Within BEEF-vdW, Sn2Ge2Si3 (R3m) ((0001)-plane biaxial strain: -0.8%) is found to have a volume of 26 Å³ per atom. Within DD-r²SCANH, C3H6N8O6 (P-1) is found to have a calculated smallest direct gap of 5.002 eV. Within N12-SX, indium(II) telluride (Fm-3m) is found to have a volume of 29 Å³ per atom. When InTe (Fm-3m) is measured, the volume is 29.22 Å³/atom (diffraction). Within GGA-PBEsol, Cu4Pd3 (Immm) (lattice parameters set to Pd3Au4 values) is found to have a mean distance to the nearest neighbour of 2.790 Å and a mean distance from the Cu site to its 12 nearest neighbours of 2.818 Å. Cu11Ir (P-62m) ((11-20)-plane biaxial strain: +3%) was studied in r²SCAN, where its lattice constant a equals 4.492 Å, its lattice constant c equals 8.620 Å, its density equals 10.14 g/cm³, its mean distance to the nearest neighbour equals 2.509 Å, its shortest distance from Ir to its first shell of neighbours equals 2.525 Å and its longest distance from Ir to its first shell of neighbours equals 2.651 Å. Within vdW-DF-C09, Zn5MnIr2 (I4/mmm) is found to have a density of states within about 0.2 eV of the Fermi level of 0.478 states/eV per atom, a spin polarisation near the Fermi level of -37.85 % and a largest spin moment on one atom of 3.312 μB. In3VTi4 (I4/mmm) was studied in r²SCAN, where its elastic constant C33 equals 133.7 GPa, its elastic constant C44 equals 70.13 GPa, its Poisson's ratio (Hill average) equals 0.339, its longitudinal speed of sound in a polycrystal equals 5.060 km/s, its transverse speed of sound in a polycrystal equals 2.495 km/s and its elastic Debye temperature equals 318.9 K. MoCa2SrN4 (Pmn21) was studied in N12, where its electron effective mass equals 1.39 electron masses. hexagonal WO3 (P6/mmm) (+2% biaxial strain in the (11-20) plane, other dimensions held) was studied in MS-PBEl, where its electron effective mass equals 0.26 electron masses. As measured, unstrained WO3 (P21/c) has an electron mass of 0.9 m_e (298 K, approximate value). Ba3NiNb2O9 (P-3m1) was studied in LDA+U, where its magnetic moment equals 0.1 μB per atom. Experiment gives it a saturation moment per atom of 0.1467 μB (polycrystal, in a saturating field, 1.4 K, high-field DC magnetization). ordered Mg0.5Hg0.25Zn0.25S (R3m) (R3m configuration, 30% heteroatomic pairs) was studied in HSE, where its density equals 4.039 g/cm³, its mean distance to the nearest neighbour equals 2.428 Å, its lattice constant a equals 4.004 Å and its lattice constant c equals 78.69 Å. CsCNS (Pbcm) was studied in r²SCAN, where its electron effective mass equals 1.01 electron masses. C6H9FO4 (P212121) was studied in revM06, where its calculated band gap equals 8.0 eV. Within GGA-PBEsol, ordered HfMo0.5W0.5O5 (Pm) ((001)-plane biaxial strain: +0.5%) is found to have a volume of 13 Å³ per atom. ZnCdGeO4 (P2/m) was studied in GGA-PBEsol, where its electron effective mass equals 0.17 electron masses. Zr2WTi2C5 (R-3m) (at 4 GPa) was studied in r²SCAN+D3(BJ)-ATM+SOC, where its density of states within about 0.4 eV of the Fermi level equals 0.228 states/eV per atom. C6H8N2O2 (P21/c) (under an applied pressure of 8 GPa) was studied in r²SCAN+D3(BJ), where its hole mass (harmonic mean over directions) equals 1.733 m_e. Ba2SeH2 (I4/mmm) (+1.6% [100] uniaxial strain, lateral dimensions fixed) was studied in HSE, where its electron effective mass equals 0.46 electron masses. Within vdW-DF-C09, Ba2HfTaO6 (P4/mmm) is found to have a density of states within about 0.2 eV of the Fermi level of 0.224 states/eV per atom. C8H4N2S2 (P21/c) (under an applied pressure of 1.5 GPa) was studied in r²SCAN+D4, where its volume equals 11 Å³ per atom. As measured, C8H4N2S2 (P21/c) at ambient pressure has a volume of 11.69 Å³/atom (153 K, diffraction). ZnLuPO (R-3m) was studied in MACE-MPA-0 (machine-learned potential) (remark: without LO-TO splitting), where its highest zone-center phonon equals 468 cm⁻¹. Within Stillinger-Weber (force field), ordered Hg0.375Zn0.625S0.875Se0.125 (P3m1) is found to have a shear modulus (Hill average) of 28.17 GPa, a Young's modulus (Hill average) of 75.98 GPa, an elastic constant C11 of 126.2 GPa, an elastic constant C12 of 64.39 GPa, an elastic constant C13 of 61.10 GPa and an elastic constant C33 of 127.6 GPa. Cr2Ta3 (I4/mmm) was studied in WC, where its density of states within about 0.2 eV of the Fermi level equals 1.155 states/eV per atom. Within MS-PBEl, Ru2V2Ti2ScZr (P-4m2) (remark: doubtful: it includes the strain energy of another functional's geometry) is found to have a formation energy of -0.3 eV per atom.